Computed values

[PBEsol+D3] ZnTe in P63mc, started as P63mc (form 2): calculated direct gap Eg,dir = 1.434 eV; vs measured: ZnTe (sphalerite, F-43m): band gap 2.2 eV
[LDA] ε-molybdic oxide, (001) plane strained biaxially by -0.5%: calculated direct gap Eg,dir = 2.653 eV; vs measured: MoO3 (orthorhombic alpha-MoO3, Pnma): smallest direct gap 3.2 eV (nanostructure, diffuse reflectance spectroscopy)
[M05] Cu2 Se3 Si1 in #9: calculated direct gap Eg,dir = 2.238 eV
[DD-RSH-CAM] Sr4Ga6O12S in I-43m: calculated direct gap Eg,dir = 5.346 eV
[LDA] C10H18Br2N4S2Sn in P-1: calculated direct gap Eg,dir = 3.420 eV
[AK13] Ba1 Ni1 O2 in #63: calculated direct gap Eg,dir = 0.869 eV
[TASK] Rb2NaTa3O9 in P-3m1, on the lattice of K2NaTa3O9: calculated direct gap Eg,dir = 3.417 eV
[WC] Mg2 Pb5 S5 Se2 in #8: calculated direct gap Eg,dir = 0.709 eV
[WC] ordered Mg0.5Zn0.5O in #12, (001) in-plane biaxial strain of +3%, no out-of-plane cell relaxation: calculated direct gap Eg,dir = 1.930 eV; vs measured: Mg0.5Zn0.5O (alloy, P63mc): band gap 4.5 eV (film)
[r²SCAN+D3(BJ)] C4H5F3O3 in #2, pressurized to 3 GPa: calculated direct gap Eg,dir = 5.432 eV
[B1WC] Ba6 O8 Sn1 in #225: calculated direct gap Eg,dir = 2.941 eV
[GW (G0W0 from r²SCAN)] ordered W0.25Mo0.75Se2 in #187, (0001) plane strained biaxially by -3%: calculated direct gap Eg,dir = 2.141 eV